First-principles data

compound	space group	system	theory	volume [Å³/atom]	lab value
trigonal ordered NbS0.5Se1.5	P3m1, #156	-	r2SCAN+D3(BJ)	22	-
α-NbPd3	-	at 8 GPa	PET-MAD-S 1.6 (machine-learned potential)	15	NbPd3 (I4/mmm) at ambient pressure: volume 14.90 Å³/atom (diffraction)